Computed values

Crystal, Space group, System, Theory, Result, experimental value
Nb, Im-3m, -, LAK, density of states within about 0.2 eV of the Fermi level 1.521 states/eV per atom; mean Fermi velocity 5.465 10⁵ m/s, -
B6N5Sb, "Cm, #8", -, PBE+D3(BJ), density of states within about 0.4 eV of the Fermi level 0.076 states/eV per atom, -
Mg3PAs, "Cmme, #67", -, DFT (r2SCAN), volume 22 Å³ per atom, -
Lu3InS4, "Pm-3m, #221", -, SevenNet-0 (machine-learned potential), formation energy -1.5 eV per atom, -
ZrBeSi, P63/mmc, "+1.5% biaxial strain in the (10-10) plane, other dimensions held", DFT (r2SCAN), mean distance to the nearest neighbour 2.383 Å; shortest distance from Zr to its first shell of neighbours 2.823 Å; longest distance from Zr to its first shell of neighbours 2.853 Å, -
WSSe, R3m, -, DFT (LDA), calculated smallest direct gap 1.779 eV, "WSSe (alloy, P63/mmc): optical gap = 1.77 eV (1 layer, micro-photoluminescence peak)"
2H-silicon carbide, -, input structure: wurtzite (B4), DFT (PBEsol), density 3.226 g/cm³; mean distance to the nearest neighbour 1.882 Å; lattice constant a 3.074 Å; lattice constant c 5.045 Å; shortest distance from Si to another atom 1.882 Å, "density = 3.2 g/cm³ (2H wurtzite, single crystal, X-ray density, X-ray diffraction), a = 3.081, c = 5.039 Å (α, wurtzite)"
6R-CaGe2, R-3m, -, hybrid DFT (HSE06), calculated band gap 0.0 eV, -